First-principles data

barium strontium titanium oxide BaSrTi2O6 [Fm-3m, No. 225], on the lattice of BaSrZr2O6; LDA; theoretical Eg^dir: 1.455 eV [experimental value: BaSrTi2O6 (alloy, Pm-3m): smallest direct gap 3.96 eV (film, optical transmittance)]
intermetallic ZrAu [Pm-3m, No. 221]; PET-OMat-S (machine-learned potential); atomic volume: 20 Å^3/atom
AuIn3As2Se2 [P-4m2]; PBEsol (remark: without LO-TO splitting); ω_max(Γ): 216 cm-1
AlP [F-43m], on the lattice of AlAs; TASK; theoretical Eg^dir: 3.900 eV [experimental value: unstrained AlP (F-43m): smallest direct gap 3.6 eV (298 K, at zone centre)]
Hg3Cd3S5Se [P3m1, No. 156], -1% biaxial strain in the (0001) plane; r2SCAN; atomic volume: 26 Å^3/atom
barium hafnium fluoride Ba3HfF10 [Pmmm, No. 47]; SevenNet-0 (machine-learned potential); lowest optical phonon frequency at Γ (imaginary shown as negative): -85.02 cm-1
intermetallic AuZn3 [Pm-3m, No. 221], on the lattice of AuCu3; r2SCAN; DOS within ~0.2 eV of EF: 0.195 states/eV per atom; Hill-averaged shear modulus GH: 59.28 GPa; Young's modulus E in the Hill approximation: 163.1 GPa; C11: 268.5 GPa; C12: 193.7 GPa; C44: 80.76 GPa
vanadium aluminum oxide VAl3O6 [R3, No. 146]; PBEsol; largest single-site spin moment (m_max): 1.825 μ_B